PET-OMAD-S (machine-learned potential) gives Ag2 Cd1 Se3 Si1 Te1 (space group Cm) (biaxial ε_∥ = +1.5%, (100) plane) an energy relative to the unstrained cell of 2.870 meV/atom and a mean in-plane stress, positive in tension of 1.172 GPa.
Experiment gives Au5 Sn1 (R32) a = 5.092, c = 14.333 Å (diffraction) and a density of 17.08 g/cm³ (ζ', hcp). DFT-r2SCAN gives Au5 Sn1 (space group R32) a lattice constant a of 5.130 Å, a lattice constant c of 14.52 Å, a density of 16.61 g/cm³ and a mean distance to the nearest neighbour of 2.930 Å.
HISS predicts that Sc2CuAgSe4 (space group Cm) (at 6 GPa) has a theoretical band gap of 1.90 eV.
PET-OMat-S (machine-learned potential) gives Mg2 O3 Zn1 (space group Immm) (uniaxial strain ε = +0.8% along [001]) an energy relative to the unstrained cell of 0.461 meV/atom and a uniaxial stress, positive in tension of 1.916 GPa.
DFT-PBEsol predicts that Al1 N3 Sc2 (space group I4/mmm) (biaxial ε_∥ = +1%, (001) plane) has an energy relative to the unstrained cell of 2.645 meV/atom and a mean in-plane stress, positive in tension of 4.090 GPa.
r2SCAN+rVV10 predicts that LaPdMnGe2 (space group I-4m2) has a net moment of 0.83 μB/atom.
DFT-r2SCAN gives Ge3 Se1 Te2 (space group P3m1) a theoretical smallest direct gap of 0.849 eV.
Experiment gives KAlMo2O8 (P-3m1) a highest zone-centre phonon of 1003 cm⁻¹ (powder, 295 K, Raman spectroscopy). DFT-PBEsol gives KAlMo2O8 (space group P-3m1) (remark: without LO-TO splitting) a top optical phonon of 997 cm-1.
r2SCAN+D3(BJ) gives Mo1 S4 Sn1 (space group Pm) a density of 4.623 g/cm³, a mean distance to the nearest neighbour of 2.444 Å, a lattice constant a of 6.183 Å, a lattice constant b of 3.369 Å, a lattice constant c of 6.283 Å and a β of the conventional cell of 109.8 °.
DFT-HSE06 predicts that ordered Ge0.625Si0.375 (space group Amm2) (remark: without LO-TO splitting) has a top optical phonon of 473 cm-1.
PET-OMat-S (machine-learned potential) predicts that Cd3 S2 Se4 Zn3 (space group P3m1) (uniaxial strain ε = -1.6% along [1-100]) has a volume of 25.3 Å³/atom.
PET-OMat-S (machine-learned potential) gives D022 VNi3 (sheared by +1.12% between the [100] and [001] axes) an energy relative to the unstrained cell of 0.567 meV/atom and a shear stress of 1.461 GPa.
DFT-r2SCAN predicts that Hg2 Se2 Sn1 Te1 (space group Imm2) (remark: doubtful: it relaxed to a cell whose proportions differ from the given one's by over 8%) has a lowest optical phonon at the zone centre (negative if imaginary) of 17.24 cm⁻¹.
DFT-PBEsol gives ZrRuFeSn (space group F-43m) (+0.8% uniaxial strain along [110]) (remark: without LO-TO splitting) a top optical phonon of 225 cm-1.
DFT-PBEsol predicts that Cd1 Mg1 S1 Se1 (space group P3m1) (remark: without LO-TO splitting) has a top optical phonon of 372 cm-1.
DFT-HSE06 predicts that Co2 Si2 Y1 (space group I4/mmm) (remark: without LO-TO splitting) has a top optical phonon of 430 cm-1.
optB88-vdW predicts that Al3 Cu2 Ni1 (space group P4/mmm) has an energy of formation of -0.34 eV/atom.
PBEsol+D3 gives Ag2 B1 Ga1 O4 (space group I-4) (biaxial ε_∥ = +1.5%, (001) plane) (remark: without LO-TO splitting) a top optical phonon of 876 cm-1.
DFT-r2SCAN predicts that Cu2 Zr3 (space group I4/mmm) (pressurized to 4 GPa) has a lattice constant a of 3.232 Å, a lattice constant c of 17.09 Å, a density of 7.456 g/cm³, a mean distance to the nearest neighbour of 2.754 Å and a mean distance from the Zr site to its first shell of neighbours of 3.090 Å.
DFT-r2SCAN gives two-layer pseudowollastonite (CaSiO3) (space group C2/c) a shortest distance from Ca to its first shell of neighbours of 2.272 Å and a longest distance from Ca to its first shell of neighbours of 2.650 Å.
PET-OMat-S+D3(BJ) (machine-learned potential) gives Ga1 P1 S1 Si1 (space group P3m1) an elastic constant C44 of 16.96 GPa and a Poisson's ratio (Hill average) of 0.204.
DFT-r2SCAN gives Pd5SiP (space group P4/mmm) an energy of formation of -0.48 eV/atom.
DFT-PBEsol gives K1 Rb1 S4 Sb2 (space group C2) (biaxial ε_∥ = -0.8%, (001) plane) (remark: without LO-TO splitting) a top optical phonon of 326 cm-1.
HSE12s predicts that Se5 Te1 Zr3 (space group P31m) has a theoretical smallest direct gap of 1.549 eV.
MACE-MPA-0 (machine-learned potential) predicts that Al4 Ir1 Ni2 Rh1 (space group Pmm2) has a shear modulus (Hill average) of 78.52 GPa, a Young's modulus (Hill average) of 207.7 GPa, a Poisson's ratio (Hill average) of 0.322, a longitudinal speed of sound in a polycrystal of 5.979 km/s, a transverse speed of sound in a polycrystal of 3.062 km/s and an elastic Debye temperature of 435.4 K.
DFT-r2SCAN gives Bi1 Ca2 O6 Ta1 (space group R-3) a lowest optical phonon at the zone centre (negative if imaginary) of 74.81 cm⁻¹, a mean electronic relative permittivity of 4.989, a long-wavelength refractive index (mean over directions) of 2.233 and a birefringence (extraordinary less ordinary index) of -0.036.
DFT-PBEsol gives Ag3 Ni2 Ti3 (space group P-62m) an elastic constant C33 of 166.1 GPa, an elastic constant C44 of 48.70 GPa, a Poisson's ratio (Hill average) of 0.348, a longitudinal speed of sound in a polycrystal of 5.072 km/s, a transverse speed of sound in a polycrystal of 2.447 km/s and an elastic Debye temperature of 332.9 K.
DFT (LDA) predicts that As2 O5 Si1 (space group Cmc21) (remark: doubtful: it includes the strain energy of another functional's geometry) has an energy of formation of -2.03 eV/atom.
DFT-HSE06 gives aluminum vanadate (space group Fd-3m) a theoretical band gap of 4.50 eV.
DFT-r2SCAN predicts that TaNbMo6 (space group P4/mmm) has a lowest optical phonon at the zone centre (negative if imaginary) of 132.7 cm⁻¹.
DFT-PBEsol gives Ca2 In1 La1 O1 (space group P4/mmm) a volume of 23.5 Å³/atom.
WC predicts that B20 CoSi (space group P213) has a theoretical band gap of 0.00 eV.